Calculated properties

TiZnAl2 (P4/mmm) by r²SCAN -> net moment 0.00 μB per atom
MgIr2Sn2 (P-3m1) by r²SCAN -> energy of formation -0.35 eV per atom
Ti4Sb2Se3S8 (P3) by r2SCAN+rVV10 -> net moment 0.00 μB per atom
Nb2CoAl3 (P4/mmm) by r²SCAN (remark: the magnetic order is undecided) -> net moment 0.00 μB per atom
Sc2V6O9 (C2/m) by HSE06 -> net moment 0.00 μB per atom
ferroelectric lithium tantalate (R3c) by HSE06 -> computed least direct gap 5.41 eV [lab value: smallest direct gap = 4.9 eV (298 K)]
yttrium oxide (R-3c) by HSE06 -> computed band gap 6.05 eV [lab value: Y2O3 (Ia-3): band gap = 5.5 eV]
BiSb3Te6 (R-3m) by r2SCAN+D4 -> computed band gap 0.43 eV [lab value: BiSb3Te6 (alloy, R-3m): band gap = 0.17 eV (FTIR absorption edge)]
Ba3Sr3ScInIr2O12(11-20) (R32) by r²SCAN -> surface energy 0.90 J/m²
InAlO3 (R3c) by r²SCAN -> volume 10.2 Å³ per atom
InNb2S4 (R-3m) by r2SCAN+rVV10 -> shear modulus 34 GPa, Young's modulus 85 GPa
LiNiVO4 (P2/c) by r2SCAN+U -> energy of the cheapest swap of two unlike atoms 0.10 eV